Simulation summary

Q: What does DFT (r2SCAN) give for the Ca-Y-Cu compound CaY2Cu in P4/mmm, no. 123?
A: The theoretical density is 4.002 g/cm³, the ⟨d_NN⟩ is 3.125 angstrom, the lattice parameter a is 3.537 angstrom, the cell parameter along the c axis is 9.334 angstrom and the average nearest-neighbor distance at the 12-coordinate Ca site is 3.800 angstrom.

Task: estimate the DFT (r2SCAN) result for the lithium thallium phosphide Li2TlP in Fm-3m, no. 225.
Answer: theoretical density 5.838 g/cm³, ⟨d_NN⟩ 2.845 angstrom, lattice parameter a 6.570 angstrom and average nearest-neighbor distance at the 8-coordinate P site 2.845 angstrom

Task: estimate the DFT (r2SCAN) result for V4Ga2CN in P-3m1, no. 164.
Answer: theoretical density 6.588 g/cm³, ⟨d_NN⟩ 2.171 angstrom, lattice parameter a 2.903 angstrom, cell parameter along the c axis 12.75 angstrom and average nearest-neighbor distance at the 3-coordinate V site 2.001 angstrom

Q: What does DFT (PBEsol) give for CaZnSi in P63/mmc?
A: The theoretical density is 3.627 g/cm³, the ⟨d_NN⟩ is 2.658 angstrom, the lattice parameter a is 4.181 angstrom, the cell parameter along the c axis is 8.078 angstrom and the average nearest-neighbor distance at the 12-coordinate Ca site is 3.147 angstrom.

Q: What does DFT (r2SCAN) give for NaLi2TlI4 in Cmmm?
A: The theoretical density is 4.536 g/cm³, the ⟨d_NN⟩ is 3.189 angstrom, the lattice parameter a is 9.252 angstrom, the b is 13.01 angstrom, the cell parameter along the c axis is 4.557 angstrom and the mean nearest-neighbour (NN) distance of sodium for a coordination number of 6 is 3.128 angstrom.

Q: What does DFT (r2SCAN) give for Al4PAs3 in P3m1, no. 156?
A: The theoretical density is 3.388 g/cm³, the ⟨d_NN⟩ is 2.424 angstrom, the lattice parameter a is 3.970 angstrom, the cell parameter along the c axis is 13.06 angstrom and the average nearest-neighbor distance at the 4-coordinate Al site is 2.437 angstrom.

Task: estimate the DFT (r2SCAN) result for full-Heusler Co2FeAl (-3.6% [001] uniaxial strain).
Answer: theoretical density 7.447 g/cm³, ⟨d_NN⟩ 2.442 angstrom, smallest first-neighbour distance of aluminum 2.442 angstrom, longest Al–X distance (X = first-shell neighbor) 2.442 angstrom and mean ε_trans 1.227 %

Task: estimate the DFT (r2SCAN) result for the Ca-Zn-Al compound CaZnAl in P-62m, no. 189.
Answer: theoretical density 3.461 g/cm³, ⟨d_NN⟩ 2.833 angstrom, lattice parameter a 7.272 angstrom, cell parameter along the c axis 4.162 angstrom and average nearest-neighbor distance at the 9-coordinate Zn site 2.910 angstrom

Task: estimate the DFT (r2SCAN) result for the magnesium zirconium oxide MgZr3O in Pm-3m, no. 221.
Answer: theoretical density 5.697 g/cm³, ⟨d_NN⟩ 2.440 angstrom, lattice parameter a 4.506 angstrom and average nearest-neighbor distance at the 6-coordinate O site 2.253 angstrom

Task: estimate the hybrid DFT (HSE06) result for GaSiO3 in P-31m, no. 162.
Answer: theoretical density 4.214 g/cm³, ⟨d_NN⟩ 1.723 angstrom, lattice parameter a 4.845 angstrom, cell parameter along the c axis 5.653 angstrom and average nearest-neighbor distance at the 6-coordinate Ga site 1.973 angstrom

Q: What does DFT (PBEsol) give for the yttrium gallium aluminum nitride Y2GaAlN4 in I-4, no. 82?
A: The theoretical density is 5.375 g/cm³, the ⟨d_NN⟩ is 2.011 angstrom, the lattice parameter a is 5.419 angstrom, the cell parameter along the c axis is 6.954 angstrom and the average nearest-neighbor distance at the 4-coordinate Y site is 2.296 angstrom.

Task: estimate the DFT (r2SCAN) result for the barium zinc oxide Ba3ZnO4 in Cmmm, no. 65.
Answer: theoretical density 5.824 g/cm³, ⟨d_NN⟩ 2.429 angstrom, lattice parameter a 7.388 angstrom, b 11.99 angstrom, cell parameter along the c axis 3.484 angstrom and mean nearest-neighbour (NN) distance of barium for a coordination number of 6 2.741 angstrom

Q: What does DFT (r2SCAN) give for HgMn3Se3Te in P3m1, no. 156 (remark: not the ground state)?
A: The theoretical density is 5.394 g/cm³, the ⟨d_NN⟩ is 2.612 angstrom, the lattice parameter a is 4.322 angstrom, the cell parameter along the c axis is 13.89 angstrom and the average nearest-neighbor distance at the 4-coordinate Mn site is 2.602 angstrom.

Q: What does r2SCAN+D3(BJ) give for Lu2PbI2 in R-3m?
A: The theoretical density is 7.963 g/cm³, the ⟨d_NN⟩ is 3.039 angstrom, the lattice parameter a is 4.314 angstrom, the cell parameter along the c axis is 31.47 angstrom and the average nearest-neighbor distance at the 3-coordinate I site is 3.127 angstrom.

Q: What does DFT (r2SCAN) give for the calcium palladium ruthenium silicide CaPdRuSi2 in F222, no. 22?
A: The theoretical density is 5.970 g/cm³, the ⟨d_NN⟩ is 2.553 angstrom and the mean nearest-neighbour (NN) distance of silicon for a coordination number of 5 is 2.428 angstrom.

Q: What does r2SCAN+D3(BJ) give for MgBi2F8 in C2/m?
A: The theoretical density is 6.365 g/cm³, the ⟨d_NN⟩ is 2.057 angstrom, the lattice parameter a is 9.716 angstrom, the b is 7.229 angstrom, the cell parameter along the c axis is 4.694 angstrom and the angle between the a and c axes of the conventional cell is 109.9 °.

Task: estimate the DFT (PBEsol) result for rock-salt SnS in Fm-3m.
Answer: theoretical density 5.284 g/cm³, ⟨d_NN⟩ 2.872 angstrom, lattice parameter a 5.744 angstrom and average nearest-neighbor distance at the 6-coordinate Sn site 2.872 angstrom
Measurements on SnS (Fm-3m) find a = 5.8 Å (NaCl type, 298 K). Measurements on SnS (orthorhombic, Pnma) find a density of 5.08 g/cm³.

Q: What does DFT (PBEsol) give for the zirconium arsenide ZrAs in P6_3mc, no. 186?
A: The theoretical density is 5.320 g/cm³, the ⟨d_NN⟩ is 2.603 angstrom, the lattice parameter a is 3.920 angstrom, the cell parameter along the c axis is 7.795 angstrom and the d_min(Zr–any atom) is 2.603 angstrom.

Q: What does DFT (r2SCAN) give for AsNO in P3_2, no. 145?
A: The theoretical density is 4.425 g/cm³, the ⟨d_NN⟩ is 1.731 angstrom, the lattice parameter a is 4.919 angstrom, the cell parameter along the c axis is 5.638 angstrom and the average nearest-neighbor distance at the 4-coordinate As site is 1.741 angstrom.

Q: What does DFT (r2SCAN) give for K2NiF4-type Rb2ZnF4?
A: The theoretical density is 4.436 g/cm³, the ⟨d_NN⟩ is 2.261 angstrom, the lattice parameter a is 4.134 angstrom, the cell parameter along the c axis is 13.68 angstrom and the average nearest-neighbor distance at the 6-coordinate Zn site is 2.050 angstrom.
As measured, Rb2ZnF4 (I4/mmm) has a = 4.104, c = 13.28 Å (K2NiF4 type).

Task: estimate the DFT (r2SCAN) result for the barium strontium calcium oxide Ba2Sr2CaO5 in Cm, no. 8.
Answer: theoretical density 5.212 g/cm³, ⟨d_NN⟩ 2.502 angstrom, lattice parameter a 11.71 angstrom, b 5.274 angstrom, cell parameter along the c axis 8.294 angstrom and angle between the a and c axes of the conventional cell 134.8 °

Q: What does r2SCAN+rVV10 give for Ge2BiNbO6 in R3, no. 146?
A: The theoretical density is 5.712 g/cm³, the ⟨d_NN⟩ is 1.994 angstrom, the lattice parameter a is 5.396 angstrom, the cell parameter along the c axis is 18.78 angstrom and the average nearest-neighbor distance at the 3-coordinate Ge site is 1.957 angstrom.

Task: estimate the DFT (r2SCAN) result for Cs2NaGaH6 in Fm-3m.
Answer: theoretical density 3.836 g/cm³, ⟨d_NN⟩ 2.116 angstrom, lattice parameter a 8.578 angstrom and average nearest-neighbor distance at the 6-coordinate Ga site 1.794 angstrom

Q: What does DFT (PBEsol) give for the potassium sodium lithium telluride K2NaLiTe2 in P-4m2, no. 115?
A: The theoretical density is 3.177 g/cm³, the ⟨d_NN⟩ is 3.161 angstrom, the lattice parameter a is 4.887 angstrom, the cell parameter along the c axis is 7.951 angstrom and the average nearest-neighbor distance at the 4-coordinate Te site is 2.986 angstrom.

Q: What does DFT (r2SCAN) give for the yttrium scandium indium selenide Y2ScIn3Se6 in C2/m, no. 12?
A: The theoretical density is 5.228 g/cm³, the ⟨d_NN⟩ is 2.893 angstrom, the lattice parameter a is 7.050 angstrom, the b is 12.20 angstrom, the cell parameter along the c axis is 8.040 angstrom and the angle between the a and c axes of the conventional cell is 107.0 °.

Q: What does DFT (r2SCAN) give for inverse perovskite Ba3PbO?
A: The theoretical density is 6.393 g/cm³, the ⟨d_NN⟩ is 2.969 angstrom, the lattice parameter a is 5.485 angstrom and the average nearest-neighbor distance at the 12-coordinate Pb site is 3.878 angstrom.
In the lab, it shows a = 5.459 Å (diffraction).

Q: What does DFT (r2SCAN) give for the Hf-Zr-Li-Zn compound HfZrLiZn in P4mm, no. 99?
A: The theoretical density is 7.823 g/cm³, the ⟨d_NN⟩ is 2.855 angstrom, the lattice parameter a is 3.301 angstrom, the cell parameter along the c axis is 6.663 angstrom and the average nearest-neighbor distance at the 14-coordinate Li site is 3.056 angstrom.

Task: estimate the DFT (r2SCAN) result for CaFeOTe in P21/m.
Answer: theoretical density 4.867 g/cm³, ⟨d_NN⟩ 2.295 angstrom, lattice parameter a 4.080 angstrom, b 6.141 angstrom, cell parameter along the c axis 6.834 angstrom and angle between the a and c axes of the conventional cell 107.4 °

Task: estimate the hybrid DFT (HSE06) result for the yttrium niobium vanadium oxide Y2NbVO8 in I-4, no. 82.
Answer: theoretical density 5.152 g/cm³, ⟨d_NN⟩ 1.874 angstrom, lattice parameter a 5.115 angstrom, cell parameter along the c axis 11.08 angstrom, mean nearest-neighbour (NN) distance of niobium for a coordination number of 4 1.854 angstrom and mean nearest-neighbour (NN) distance of vanadium for a coordination number of 4 1.718 angstrom

Q: What does DFT (r2SCAN) give for the scandium oxide Sc2O3 in R-3, no. 148?
A: The theoretical density is 3.724 g/cm³, the ⟨d_NN⟩ is 2.058 angstrom, the lattice parameter a is 5.385 angstrom, the cell parameter along the c axis is 14.69 angstrom and the average nearest-neighbor distance at the 6-coordinate Sc site is 2.131 angstrom.
In the lab, Sc2O3 (body-centred cubic, Ia-3) shows a density of 3.864 g/cm³.

Q: What does DFT (r2SCAN) give for the platinum nitride PtN2 in Pa-3, no. 205 (+0.75% [001] uniaxial strain)?
A: The theoretical density is 13.15 g/cm³, the ⟨d_NN⟩ is 1.639 angstrom, the smallest first-neighbour distance of nitrogen is 1.417 angstrom, the longest N–X distance (X = first-shell neighbor) is 1.417 angstrom and the mean ε_trans is -0.083 %.

Q: What does DFT (r2SCAN) give for the zirconium nitride ZrN in P6_3/mmc, no. 194?
A: The theoretical density is 7.239 g/cm³, the ⟨d_NN⟩ is 2.295 angstrom, the lattice parameter a is 3.186 angstrom, the cell parameter along the c axis is 5.492 angstrom and the average nearest-neighbor distance at the 6-coordinate Zr site is 2.295 angstrom.
When ZrN (fcc, Fm-3m) is measured, the density is 7.32 g/cm³.